DFT results

At the HSE06+D3(BJ) level, AgC2S2O6F6 (P-1) shows a cell volume per atom of 14.0 A^3/atom. In the lab, AgC2S2O6F6 (P-1) shows a volume of 13.86 Å³/atom (293 K, diffraction).

According to DFT (PBEsol), Ga2S2Te (I4_1md) has a cell volume per atom of 25.2 A^3/atom.

At the DFT (PBEsol) level, BaAgF6 (R-3m) shows a cell volume per atom of 14.6 A^3/atom.

According to DFT (PBEsol), SrZn3Si (I4mm) has a cell volume per atom of 18.7 A^3/atom.

According to PET-OMAD-S (machine-learned potential), RbKAuAs (Ama2) (at 1.5 GPa) has a cell volume per atom of 28.3 A^3/atom.

According to optB88-vdW, Pd (Fm-3m) has a cell volume per atom of 15.4 A^3/atom. When Pd (Fm-3m) is measured, the volume is 14.71 Å³/atom (diffraction).

According to HSE06 hybrid DFT, K3Cu3P2 (R-3m) (at 1 GPa) has a cell volume per atom of 23.1 A^3/atom. When K3Cu3P2 (R-3m) at ambient pressure is measured, the volume is 23.53 Å³/atom (diffraction).

According to r2SCAN meta-GGA, RbAg2H2F (I4/mmm) has a cell volume per atom of 16.9 A^3/atom.

According to revTPSS, MgCdS2 (R3m) (+0.5% uniaxial strain along [0001]) has a cell volume per atom of 24.3 A^3/atom.

At the SevenNet-l3i5 (machine-learned potential) level, Be2Al2Si2P5N (P1) shows a cell volume per atom of 16.0 A^3/atom.

According to MACE-MPA-0 (machine-learned potential), MnNi (Pmmn) has a cell volume per atom of 11.6 A^3/atom. In experiments on MnNi (P4/mmm), the volume is 11.89 Å³/atom (diffraction).

According to r2SCAN meta-GGA, ScIn2AlN4 (I-4) has a cell volume per atom of 13.9 A^3/atom.

According to PBEsol+D3(BJ), CaAl2S4 (P-42m) has a cell volume per atom of 23.5 A^3/atom.

According to HSE06+D3, ZrTeS4 (P2/m) has a cell volume per atom of 24.2 A^3/atom.

At the DFT (PBEsol) level, RbPbSbCl6 (P312) (at 0.5 GPa) shows a cell volume per atom of 33.5 A^3/atom.

At the PET-MAD-S 1.6 (machine-learned potential) level, CuSn4 (Ccce) (+2% uniaxial strain along [010]) (remark: doubtful) shows a cell volume per atom of 25.2 A^3/atom.

According to DFT (PBEsol), BaAg2SiS3Se (P1) has a cell volume per atom of 22.9 A^3/atom.

At the r2SCAN meta-GGA level, AuNi3 (Pm-3m) shows a cell volume per atom of 12.3 A^3/atom.

According to DFT (PBEsol), hcp Sr has a cell volume per atom of 52.5 A^3/atom. In experiments on Sr (Fm-3m), the volume is 56.32 Å³/atom (diffraction).

At the DFT (PBEsol) level, Zr3PdPt2Zn3In3 (Imm2) (at 5 GPa) shows a cell volume per atom of 16.9 A^3/atom.

At the r2SCAN+SOC level, In2ZrF6 (C2/m) shows a cell volume per atom of 19.3 A^3/atom.

According to vdW-DF-cx, LaGa3Al4 (P4/mmm) has a cell volume per atom of 20.1 A^3/atom.

At the PET-MAD-S 1.6 (machine-learned potential) level, wurtzite InAs (+1% uniaxial strain along [11-20]) shows a cell volume per atom of 28.6 A^3/atom. In experiments on unstrained InAs (F-43m), the volume is 27.79 Å³/atom (diffraction).

According to WC, GaAl2BP4 (Amm2) has a cell volume per atom of 18.0 A^3/atom.